Benchmark for potarite (PdHg)

Formation energy
- experiment: -11.3 kcal/mol, or -0.245 eV/atom (formation enthalpy)
- calculated, LDA: -0.268 eV/atom
- calculated, r²SCAN: -0.225 eV/atom
- calculated, GGA-PBEsol: -0.231 eV/atom
- calculated, MACE-MPA-0 (machine-learned potential): -0.17 eV/atom
- calculated, PET-OMat-S (machine-learned potential): -0.165 eV/atom
- calculated, r2SCAN+rVV10: -0.261 eV/atom
- calculated, GGA-PBE: -0.182 eV/atom
- calculated, PET-OMAD-S (machine-learned potential): -0.265 eV/atom

Lattice constant c
- experiment: 3.706 Å (potarite, tetragonal)
- calculated, GGA-PBE: 3.813 Å
- calculated, r²SCAN: 3.781 Å
- calculated, LDA: 3.7 Å
- calculated, GGA-PBEsol: 3.734 Å

Lattice constant a
- experiment: 3.03 Å (diffraction)
- calculated, r²SCAN: 3.056 Å
- calculated, GGA-PBEsol: 3.023 Å
- calculated, LDA: 2.987 Å
- calculated, GGA-PBE: 3.083 Å